Computed values

- CsRuOBr4 [#131]: r²SCAN net magnetic moment 0.00 μB per atom
- calcite-type VBO3: HSE06 net magnetic moment 0.40 μB per atom [experiment: net moment 0.362 μB/atom (from static magnetisation)]
- Tl2HgO2 [#20]: r²SCAN+rVV10 net magnetic moment 0.00 μB per atom
- FeTa2Se6 [#193]: r²SCAN+rVV10 net magnetic moment 0.00 μB per atom
- Cs3Mo2Br9 [R3m]: r²SCAN net magnetic moment 0.00 μB per atom
- AcNbO4 [#141]: HSE06 net magnetic moment 0.00 μB per atom
- RbCdGeAs2 [#2]: r²SCAN net magnetic moment 0.00 μB per atom
- CsNbF6 [F-43m]: HSE06 net magnetic moment 0.00 μB per atom
- C15 CaIr2 [Fd-3m]: PBE net magnetic moment 0.00 μB per atom
- ZnFe3O4 [#15]: PBE+U net magnetic moment 0.00 μB per atom
- V4Mo2Ge3C3 [#187]: r²SCAN net magnetic moment 0.00 μB per atom
- NaMg2PS [#156]: r²SCAN net magnetic moment 0.00 μB per atom
- MnFeO2 [#62]: r²SCAN+U net magnetic moment 0.00 μB per atom
- ThOTe [#166]: r²SCAN+rVV10 net magnetic moment 0.00 μB per atom
- Sr2Fe3O8 [#2]: r²SCAN net magnetic moment 0.00 μB per atom
- Fe2As [#38]: r²SCAN net magnetic moment 0.60 μB per atom
- LiNi3O4 [#71]: r²SCAN net magnetic moment 0.12 μB per atom
- TiCCl4F4 [#2]: r²SCAN+D4 net magnetic moment 0.00 μB per atom
- Tl2Zr(BO3)2 [#166]: r²SCAN+rVV10 net magnetic moment 0.00 μB per atom
- V2Mo2O11 [C2/m]: r²SCAN+rVV10 net magnetic moment 0.00 μB per atom
- CaBiMn2O6 [#11]: r²SCAN net magnetic moment 0.70 μB per atom
- spinel LiV2O4: r²SCAN+U net magnetic moment 0.43 μB per atom
- BaNi3Zn2Si3 [#63]: r²SCAN+rVV10 net magnetic moment 0.00 μB per atom
- RbTlH2 [Cmcm]: r²SCAN net magnetic moment 0.00 μB per atom